Calculated properties

MnHfSb2 in No. 164 by TASK => theoretical band gap 0.00 eV
C2H6N10S2 in No. 2, -0.5% (001) biaxial strain by r2SCAN+D4 => theoretical band gap 2.55 eV
ordered Cd0.5Zn0.5Se in No. 156 by DFT (r2SCAN) => theoretical band gap 1.21 eV [experiment: Cd0.5Zn0.5Se (alloy, F-43m): band gap = 2.1 eV (experimental value quoted from Adachi's 2009 compilation)]
Bi3InSe6 in No. 160 by HSE06+D3(BJ) => theoretical band gap 0.98 eV [experiment: Bi1.5In0.5Se3 (alloy, R-3m): band gap = 0.6 eV (film, optical)]
C11H12FIN4O3 in P1, at 2 GPa by HSE12s+SOC => theoretical band gap 3.69 eV
Sc2CuGeO5 in No. 156 by PBEsol+DMFT => theoretical band gap 0.00 eV
ordered W0.8Mo0.2N in No. 187, -0.5% (11-20) biaxial strain by DFT (r2SCAN) => theoretical band gap 0.00 eV
CS2 in No. 136, under an applied pressure of 0.5 GPa by rVV10 => theoretical band gap 2.42 eV
Hg3S2Se in P-4m2, P-4m2 order with 44% unlike pairs by revPBE0 => theoretical band gap 0.79 eV
AuAgS4 in No. 13, +1% (001) biaxial strain by hybrid DFT (HSE06) => theoretical band gap 1.25 eV
Ti6RuTeSe in No. 189 by MS-B86bl => theoretical band gap 0.00 eV
EuOI in No. 129 by rVV10 (remark: doubtful) => theoretical band gap 0.00 eV
BaSrZr2As4O16 in No. 12, +1.2% [010]/[001] shear strain by DFT (PBEsol) => theoretical band gap 3.49 eV
Sc2InSe in No. 166, ε_[11-20] = -1.5%, uniaxial by DFT (PBEsol) => theoretical band gap 0.00 eV
SrPbSn2O6 in No. 121, +3% (100) biaxial strain, out-of-plane dimension fixed by WC => theoretical band gap 1.22 eV
NbMoWPt2Si6 in No. 1, ordered, space group P1, 100% unlike pairs by hybrid DFT (HSE06) => theoretical band gap 0.00 eV
CdInGaGeN4 in No. 82, ε_[100] = -1%, uniaxial by hybrid DFT (HSE06) => theoretical band gap 1.82 eV
W2Ru7Ni in No. 156 by DFT (PBEsol) => theoretical band gap 0.00 eV
Ni2AgAl5 in No. 44 by BEEF-vdW => theoretical band gap 0.00 eV
Cd5SSe3Te in No. 107 by hybrid DFT (HSE06) => theoretical band gap 0.00 eV
NbCoSe2 in P-4m2, +1.2% biaxial strain in the (001) plane by DFT (LDA) => theoretical band gap 0.00 eV
Rb2PdPtO4 in No. 38, -2.4% (100) biaxial strain by PBEsol+DMFT => theoretical band gap 0.00 eV
ordered BaGa0.5Al0.5 in No. 160 by hybrid DFT (HSE06) => theoretical band gap 0.00 eV
RuCo2NiAl2 in No. 156, under an applied pressure of 7.5 GPa by hybrid DFT (HSE06) => theoretical band gap 0.00 eV
CoRu2Sb in No. 225, +1% (111) biaxial strain by DFT (PBEsol) => theoretical band gap 0.00 eV
BaNiCl6 in No. 166 by DFT (r2SCAN) => theoretical band gap 0.20 eV
RuWPtAl in No. 216 by hybrid DFT (HSE06) => theoretical band gap 0.00 eV
In4SbSe3 in No. 139, -0.5% (001) biaxial strain by MS-PBEl => theoretical band gap 0.00 eV
CuGaSe2 in Ibam by DFT (LDA) => theoretical band gap 0.92 eV [experiment: CuGaSe2 (chalcopyrite, I-42d): band gap = 1.68 eV]
Sr2GeO2S2 in C2/m, on the lattice of Sr2SnO2S2 by HSE12s => theoretical band gap 2.89 eV
SiBi4Te7 in No. 164, -1.5% (0001) biaxial strain by hybrid DFT (HSE06) => theoretical band gap 1.02 eV
KNaCu2S2 in Cm, Cm order with 64% unlike pairs by DFT (r2SCAN) => theoretical band gap 0.64 eV